| Compound | Symmetry | Case | observed | Functional | Remark | Result |
|---|---|---|---|---|---|---|
| In3La | Pm-3m | - | formation enthalpy -49.94 kcal/mol, or -0.5414 eV/atom (AuCu3 type, 298 K, DTA) | r2SCAN+D3 | - | formation energy -0.60 eV/atom |
| Cr5Ge3 | I4/mcm | - | - | r2SCAN+D3 | in its own antiferromagnetic order | net magnetic moment 0.00 μB/atom |
| AgBiP2S6 | P-1 | on the r2SCAN+rVV10 structure | band gap 1.7 eV (powder, 295 K, diffuse reflectance) | r2SCAN0 | - | theoretical band gap 2.77 eV |
| AlB2-type ScB2 | P6/mmm | - | - | HSE06+D3 | - | elastic constant C33 434 GPa; elastic constant C44 218 GPa; elastic constant C66 260 GPa |
| CdMoTeO6 | P-421m | - | a = 5.284, c = 9.059 Å (powder X-ray diffraction) | rev-vdW-DF2 | - | lattice constant a 5.299 Å; lattice constant c 9.069 Å |
| 1T-PdTe2 | - | - | volume 23.90 Å³/atom (113 K, diffraction) | HSE06 | - | volume 24.4 Å³/atom |
| perovskite MnNaF3 | - | - | a = 5.747, b = 8.004, c = 5.548 Å (diffraction, on the paper's own axes) | LDA | - | lattice constant a 5.628 Å; lattice constant b 7.759 Å; lattice constant c 5.371 Å |
| SnNiZr half-Heusler | - | - | shear modulus 85 GPa (half-Heusler, isotropic polycrystal, printed as c44, RUS), Young's modulus 214 GPa (half-Heusler, polycrystal, PECS sintered, RUS), Poisson's ratio 0.262 (half-Heusler, polycrystal, PECS sintered) | r2SCAN+D3 | - | isotropic shear modulus 83.8 GPa; isotropic Young's modulus 209 GPa; isotropic Poisson's ratio 0.245; elastic constant C11 266 GPa; elastic constant C12 71.1 GPa; elastic constant C13 71.1 GPa |
| PdK2Se10 | Pbam | - | - | r²SCAN | - | cohesive energy 2.85 eV per atom |
| RbTiO(AsO4) | Pna21 | - | refractive index 1.811 (orthorhombic, single crystal, at 1064 nm, middle principal value), size of the birefringence 0.0782 (at 1064 nm) | PBEsol | of the electrons alone, at long wavelengths | refractive index 1.97; birefringence 0.123 |
| benitoite-type TiBaSi3O9 | - | - | - | HSE06+D3 | - | formation energy -3.12 eV/atom |
| corundum-type Nb2Mg4O9 | - | - | a = 5.161, c = 14.028 Å (diffraction) | PBEsol | - | lattice constant a 5.161 Å; lattice constant c 13.984 Å |
| Er2CdS4 | Fd-3m | - | - | OFR2 | - | formation energy -1.81 eV/atom |
| ZnSe | - | - | highest zone-centre phonon 205 cm⁻¹ (zinc blende, powder, 300 K, Raman scattering) | HSE06 | without LO-TO splitting | highest zone-center phonon frequency 202 cm-1 |
| TlBiS2 | R-3m | on the r2SCAN+rVV10 structure | band gap 0.4 eV | G0W0 from PBE | - | theoretical band gap 0.82 eV |
| cotunnite-type CaH2 | - | - | - | HSE06+D3 | - | theoretical band gap 4.06 eV |
| Er2Ba3P4S16 | Pbcn | - | - | PBE0 | 4f levels left out | theoretical least direct gap 4.21 eV |
| hcp Tc | - | - | - | r2SCAN0 | - | elastic constant C33 644 GPa; elastic constant C44 82.1 GPa; elastic constant C66 173 GPa |
| NiBaF4 | Cmc2_1 | - | - | r2SCANh | in its own antiferromagnetic order | net magnetic moment 0.00 μB/atom |
| olivine FeLiPO4 | - | - | - | PBE0 | - | theoretical band gap 4.95 eV |
| Ti3Na2O7 | P2_1/m | - | volume 12.16 Å³/atom (diffraction) | PBE | - | volume 12.4 Å³/atom |
| KSb5S8 | Pc | - | - | r2SCAN+D4 | - | volume 26.1 Å³/atom |
| anatase TiO2 | I4_1/amd | - | volume 11.36 Å³/atom (diffraction) | optB88-vdW | - | volume 11.5 Å³/atom |
| Nb2Sr2O7 | Cmc2_1 | - | - | r²SCAN | - | formation energy -3.20 eV/atom |